Calculations on YCuP2 in I-4m2 with SOGGA11 yield a ΔE_f of -0.94 eV/atom.
With G0W0+BSE, we obtain for wolframite-type GaTaO₄ in P2/c (-1.2% biaxial strain in the (001) plane) a ground-state direct-exciton binding energy of 0.511 eV and a n(589 nm) with excitonic effects of 2.193.
Calculations on the thallium scandium sulfide TlScS₂ in P6₃/mmc with TM yield a ΔE_f of -1.48 eV/atom.
With DFT (r2SCAN), we obtain for SrGeS₂ in R3̄m a volumetric mass density of 3.892 g/cm3, a mean nearest-neighbour (NN) spacing of 2.843 Å, a unit cell dimension a of 4.080 Å, a unit cell dimension c of 19.92 Å and an average Ge-site bond length (6 nearest neighbors) of 2.802 Å.
Calculations on the titanium niobium carbide TiNb₃C₄ in Pm3̄m with DFT (r2SCAN) yield a density of electronic states g(E) within roughly 0.2 eV on either side of the Fermi level of 0.319 states/eV per atom.
Calculations on intermetallic VPt in P4/mmm (-2% biaxial strain in the (001) plane) with HSE12s+SOC yield a theoretical band gap of 0.00 eV.
With DFT (PBEsol), we obtain for Cs₂PbCl₂Br₂ in I4/mmm a theoretical band gap of 2.36 eV.
With revTPSS, we obtain for the strontium iron niobium oxide Sr₂FeNbO₆ in Fm3̄m (remark: not the ground state) a ΔE_f of -2.49 eV/atom.
Calculations on CuIn4 in Pm-3m with PET-OMat-S (machine-learned potential) yield a K_0 of 36 GPa.
When PbTiO3 (P4mm) is measured, the volume is 12.62 Å³/atom (298 K, diffraction). Calculations on cubic PbTiO3 in Pm-3m with DFT (r2SCAN) yield a volume of 12.2 Å^3/atom.
Calculations on intermetallic CuAuSn in P4₂/mmc with mBEEF yield a theoretical band gap of 0.00 eV.
Calculations on rhombohedral BaTiO₃ with DFT (PBEsol) yield a highest zone-center phonon frequency of the computed cell of 767.8 cm⁻¹.
With DFT (PBEsol), we obtain for ScTi2TaO8 in I-4m2 a ΔE_f of -3.04 eV/atom.
Calculations on intermetallic Au₄Ag₂ZnCd in I4/mmm with r2SCAN+rVV10 (remark: doubtful: it includes the strain energy of another functional's geometry) yield a ΔE_f of -0.12 eV/atom.
Calculations on Cs2BaCl4 in I4/mmm with DFT (r2SCAN) yield an electron effective mass m* of 0.47 m_e.
With HSEsol, we obtain for intermetallic ZrNbRe₂ in P4/mmm (+2.25% shear strain between [100] and [001]) (remark: without LO-TO splitting) a highest phonon wavenumber at q = 0 (without LO–TO splitting) of 299 cm⁻¹.
With DFT (PBEsol), we obtain for intermetallic MgTi₂Mo in P4/mmm (remark: doubtful) a ħω_p,c of 3.300 eV.
With DFT (r2SCAN), we obtain for Rb₆OTe₂ in P3̄m1 (remark: doubtful) a harmonic average of the effective mass of holes over crystal directions of 5.290 m_e.
With hybrid DFT (HSE06), we obtain for Ag4Ni in C2/m (remark: doubtful) a volume of 16.7 Å^3/atom.
With hybrid DFT (HSE06), we obtain for SnPb₆S₃Te₄ in Cm a theoretical band gap of 0.50 eV.
With DFT (r2SCAN), we obtain for AlB2-type YB₂ a density of electronic states g(E) within roughly 0.4 eV on either side of the Fermi level of 0.296 states/eV per atom, a ħω_p (directional average) of 5.208 eV, an unscreened plasma energy in the basal plane of 5.399 eV, a ħω_p,c of 4.805 eV, a direction-averaged ρλ of 12.23 10⁻¹⁶ Ω m² and a resistivity–mean free path product in the basal plane of 11.18 10⁻¹⁶ Ω m².
With DFT (PBEsol), we obtain for SrPtAs2O8 in C2/m a K_0 of 64 GPa.
As measured, CrPt (CuAuI type, P4/mmm) has an ordered moment of 2.24 μB (for Cr, 300 K, atomically ordered). Calculations on L10 CrPt with DFT (r2SCAN) yield a density of electronic states g(E) within roughly 0.4 eV on either side of the Fermi level of 1.107 states/eV per atom, a highest zone-center phonon frequency of the computed cell of 261.4 cm⁻¹ and a maximum spin magnetic moment on a single atom of 2.970 Bohr magnetons.
With DFT (PBEsol), we obtain for the barium palladium oxide BaPdO₃ in C2/m a volume of 14.6 Å^3/atom.